Computed values

1. BiSbTe3 in R3m: PBE+D3(BJ) volume 32.5 Å³/atom
2. ordered Mg0.375Cd0.625Te in Amm2, Amm2 order with 54% unlike pairs: LDA volume 33.3 Å³/atom
3. Pd2As in Cmc21, -1.5% biaxial strain in the (001) plane: SevenNet-0 (machine-learned potential) volume 15.9 Å³/atom [experimental value: unstrained Pd2As (Cmc21): volume 14.98 Å³/atom (diffraction)]
4. L12 Ni3Fe in Pm-3m: GGA-PBEsol volume 10.6 Å³/atom [experimental value: volume 11.14 Å³/atom (diffraction)]
5. LiPtAuGa in F-43m: GGA-PBEsol volume 15.0 Å³/atom
6. ordered AlP0.5As0.5 in P3m1, +2% uniaxial strain along [0001]: LDA volume 21.4 Å³/atom
7. Ni2CoInBi in P3m1: GGA-PBEsol volume 17.1 Å³/atom
8. MnZnPBr in R3m: LDA volume 17.9 Å³/atom
9. CuAlGeSe4 in I-4, +1% biaxial strain in the (100) plane: PET-MAD-S 1.6 (machine-learned potential) volume 23.7 Å³/atom
10. Si (silicon) in P63/mmc: GGA-PBE volume 14.4 Å³/atom [experimental value: Si (Fd-3m): volume 20.02 Å³/atom (diffraction)]
11. NiAl (nickel monoaluminide) in P213: EAM (force field) volume 14.2 Å³/atom [experimental value: NiAl (Pm-3m): volume 11.96 Å³/atom (diffraction)]
12. PbCdSe2 in R-3m, at 1 GPa: GGA-PBEsol volume 24.9 Å³/atom
13. Mg3P in Pm-3m: rSCAN volume 18.6 Å³/atom
14. Ba2N in R-3m, at 0.5 GPa: GGA-PBE volume 34.5 Å³/atom [experimental value: Ba2N (R-3m) at ambient pressure: volume 35.03 Å³/atom (293 K, diffraction)]
15. GaAlO3 in Cm, +0.8% biaxial strain in the (001) plane: GGA-PBE volume 10.4 Å³/atom
16. InAlSn4O2 in P-6m2: GGA-PBEsol volume 21.2 Å³/atom
17. SiO2 in P6422: r²SCAN volume 13.6 Å³/atom [experimental value: volume 13.23 Å³/atom (diffraction)]
18. SbBN2 in R3m: r2SCAN+rVV10 volume 10.5 Å³/atom
19. CrNiP in Pnma: GGA-PBE volume 11.7 Å³/atom
20. LuTaO4 (lutetium tantalate) in Cmmm: r²SCAN volume 12.6 Å³/atom [experimental value: LuTaO4 (P2/c): volume 11.92 Å³/atom (diffraction)]
21. SnO2 (stannic oxide) in P6222, at 6 GPa: GGA-PBEsol (remark: doubtful: it relaxed to a cell whose proportions differ from the given one's by over 8%) volume 18.2 Å³/atom [experimental value: SnO2 (P42/mnm) at ambient pressure: volume 11.92 Å³/atom (diffraction)]
22. CuCo2BiO4 in C2/m: LDA volume 11.0 Å³/atom
23. Co7Ni in Pmm2, +1.5% biaxial strain in the (001) plane: MEAM (force field) volume 11.2 Å³/atom
24. YTiO3 in R-3c: GGA-PBE volume 11.7 Å³/atom [experimental value: YTiO3 (Pnma): volume 11.55 Å³/atom (293 K, diffraction)]
25. WN (tungsten mononitride) in P63mc: LDA volume 11.3 Å³/atom [experimental value: WN (P-6m2): volume 10.23 Å³/atom (diffraction)]
26. rhombohedral antimony triselenide: LDA volume 25.3 Å³/atom [experimental value: Sb2Se3 (Pnma): volume 27.09 Å³/atom (diffraction)]
27. cubic perovskite calcium zirconium oxide, at 3 GPa: PET-OMat-S (machine-learned potential) volume 13.9 Å³/atom [experimental value: CaZrO3 (Pm-3m) at ambient pressure: volume 12.99 Å³/atom (diffraction)]
28. Ti7NiSi8 in Pm: MACE-MPA-0 (machine-learned potential) volume 14.4 Å³/atom
29. ordered HgTe0.75Se0.25 in P-43m: LDA volume 32.2 Å³/atom
30. CsCl-type SiRu: PBE+rVV10L volume 12.6 Å³/atom
31. ordered Sc0.5In0.5N in R-3m, -2% biaxial strain in the (0001) plane: LAK volume 12.0 Å³/atom
32. Ba2ZrS4 in I4/mmm: PET-OMAD-S (machine-learned potential) volume 27.1 Å³/atom